- ordered Hf$_{0.5}$Zr$_{0.5}$N (P4/mmm): PBE bulk modulus 261 GPa
- CdSnO$_{2}$ (Cmc2$_{1}$): PBE (remark: doubtful: it includes the strain energy of another functional's geometry) ΔE$_{f}$ -1.03 eV per atom
- A15 V$_{3}$Pb: PBEsol (remark: doubtful: it includes the strain energy of another functional's geometry) ΔE$_{f}$ 0.34 eV per atom
- wurtzite InP (P6$_{3}$mc): GFN1-xTB (tight binding) isotropic shear modulus μ (Hill approximation) 25.63 GPa, Hill-averaged Young's modulus 68.28 GPa, elastic stiffness constant C$_{11}$ 103.7 GPa, elastic stiffness constant C$_{12}$ 51.81 GPa, elastic stiffness constant C$_{13}$ 43.29 GPa, elastic stiffness constant C$_{33}$ 126.7 GPa; vs lab value: InP (F-43m): shear modulus 34.3 GPa (isotropic average of measured elastic constants), Young's modulus 86 GPa
- ordered HfSSe$_{0.5}$Te$_{0.5}$, ultrathin sheet, in-plane ε$_{xx}$ = ε$_{yy}$ = -2.4%: PBEsol average nearest-neighbour interatomic distance 2.584 angstrom, height difference Δz between the highest and lowest atoms 3.364 angstrom, minimum distance from S to its nearest neighbors 2.494 angstrom, first-shell S bond distance (max.) 2.515 angstrom
- Mg$_{2}$CoAg (P4/mmm): r2SCAN (remark: doubtful: it includes the strain energy of another functional's geometry) ΔE$_{f}$ 0.08 eV per atom
- MoS$_{2}$, ultrathin sheet, ε = +3% along the shortest lattice translation, zero transverse strain: PBE CBM effective mass 0.42 m₀
- Au10InBi (C2), -1% biaxial strain in the (100) plane: PBE mean atomic volume 19.4 Å³ per atom
- TiBiFe2O6 (R3, rhombohedral): PBE mean density of states in a window of roughly ±0.2 eV centred on E$_{F}$ 0.758 states/eV per atom, spin polarization P close to the Fermi level 19.71 %, maximum local spin moment 3.359 Bohr magnetons
- NiCu7 (C2/m): GFN1-xTB (tight binding) bulk modulus 74 GPa
- NiAuSn$_{8}$ (C222): PBEsol (remark: doubtful: the k-mesh, or the interpolation on it, may be too coarse) a-axis length 6.401 angstrom, b 11.42 angstrom, c 6.427 angstrom
- MgAlCH (P4/mmm), under uniaxial strain of +1.5% in the [110] direction, other dimensions fixed: SevenNet-0 (machine-learned potential) (remark: doubtful: it relaxed to a cell whose proportions differ from the given one's by over 8%) lowest Γ-point phonon frequency excluding acoustic modes (imaginary reported as negative) 177.2 1/cm
- MgGeNP (P3m1), +1% uniaxial deformation along [11$\bar{2}$0]: HSE06@PBE computed min. direct gap 2.742 eV
- WMoTe4 (P-6m2), +4.5% biaxial strain in the (0001) plane: GLLB-SC (remark: doubtful) hole eff. mass (directional harmonic avg.) 1.308 m₀
- MoPdGe (P$\bar{6}$2m), biaxial ε$_{∥}$ = -3%, (10$\bar{1}$0) plane: PET-OMat-S (machine-learned potential) E(ε) − E(0) 19.96 meV atom⁻¹, average in-plane stress (tensile positive) -6.944 GPa
- ordered TiSe$_{0.5}$S$_{0.5}$ (P$\bar{6}$m2): PET-OMat-S (machine-learned potential) lowest Γ-point phonon frequency excluding acoustic modes (imaginary reported as negative) 201.1 1/cm